Simulation summary

We ran PET-OMAD-S (machine-learned potential) on tetragonal Sc2CuZnSi4 [P-4m2] and found that its volume per atom is 15 Å^3/atom.
When trigonal Cu3In2AlO6 [P-3m1] is calculated with PBEsol, the volume per atom is 12 Å^3/atom.
When FeCoPtNi [Pmmm] (-0.5% uniaxial strain along [010]) is calculated with EAM (force field), the volume per atom is 12 Å^3/atom.
We ran rigid-ion Morse (force field) on monoclinic Sn3SiO8 [P2/m] and found that its volume per atom is 11 Å^3/atom.
We ran PBEsol on orthorhombic TaTi3Si4 [Pmmm] (uniaxial [100] strain of +3%) and found that its volume per atom is 15 Å^3/atom.
We ran rigid-ion Morse (force field) on hexagonal Cu2ScAlO4 [P-6m2] and found that its volume per atom is 11 Å^3/atom.
We ran SevenNet-0 (machine-learned potential) on monoclinic HfTaMoSi6 [P2] and found that its volume per atom is 15 Å^3/atom.
When trigonal In2AsP [P3m1] (-1% equibiaxial strain in (0001)) is calculated with PBEsol, the volume per atom is 26 Å^3/atom.
When HfZrC2 [R-3m] is calculated with r2SCAN, the volume per atom is 13 Å^3/atom.
When orthorhombic Cd3SeTe2 [Imm2] (-1.5% equibiaxial strain in (010)) is calculated with r2SCAN+rVV10, the volume per atom is 32 Å^3/atom.
When trigonal Nb4V2C3N3 [P3m1] is calculated with PBEsol, the volume per atom is 10 Å^3/atom.
When trigonal CdHgTe2 [P3m1] is calculated with PBEsol, the volume per atom is 35 Å^3/atom.
We ran PET-MAD-S 1.6 (machine-learned potential) on cubic NiSnSe [P213] (-3% equibiaxial strain in (111)) and found that its volume per atom is 18 Å^3/atom.
We ran PBE on tetragonal RuPdNiSi6 [I4mm] and found that its volume per atom is 15 Å^3/atom.
We ran PET-OMat-S (machine-learned potential) on NbTi3Si3Ge [Pm] and found that its volume per atom is 15 Å^3/atom.
As measured, RbO4Cl (F-43m) has a volume of 18.65 Å³/atom (diffraction). We ran PET-OMAD-S (machine-learned potential) on cubic RbO4Cl [F-43m] and found that its volume per atom is 19 Å^3/atom.